With PBEsol, we obtain for NiSi2 (space group Fm-3m) (-3% uniaxial strain along [110]) a volume per atom of 12.9 Å³ per atom. As measured, unstrained NiSi2 (Fm-3m) has a volume of 13.17 Å³/atom (diffraction).
Calculations on NbAs2 (space group I4/mmm, no. 139) with PET-MAD-S 1.6 (machine-learned potential) yield a volume per atom of 16.9 Å³ per atom. Experiment gives NbAs2 (C2/m) a volume of 18.01 Å³/atom (295 K, diffraction).
With PBE, we obtain for TiZn2 (space group P6_3/mmc, no. 194) (-1% uniaxial strain along [11-20]) a volume per atom of 15.1 Å³ per atom. Experimentally, unstrained TiZn2 (P63/mmc) has a volume of 15.19 Å³/atom (diffraction).
Calculations on BaSrRu2O6 (space group Pmma, no. 51) (Pmma order with 33% unlike pairs) with MACE-MPA-0 (machine-learned potential) yield a volume per atom of 13.0 Å³ per atom.
With Tersoff (force field), we obtain for SiO2 (space group C2, no. 5) (-2% biaxial strain in the (001) plane) a volume per atom of 18.4 Å³ per atom. Experimentally, unstrained SiO2 (P3221) has a volume of 12.55 Å³/atom (diffraction).
With PBEsol, we obtain for Na3PS2Se2 (space group P2_1, no. 4) a volume per atom of 22.3 Å³ per atom.
Calculations on Ni5CuSe6 (space group R-3, no. 148) with MACE-MPA-0 (machine-learned potential) yield a volume per atom of 15.9 Å³ per atom.
Calculations on Cs2PbCl3I3 (space group R3m, no. 160) with PBE yield a volume per atom of 43.7 Å³ per atom.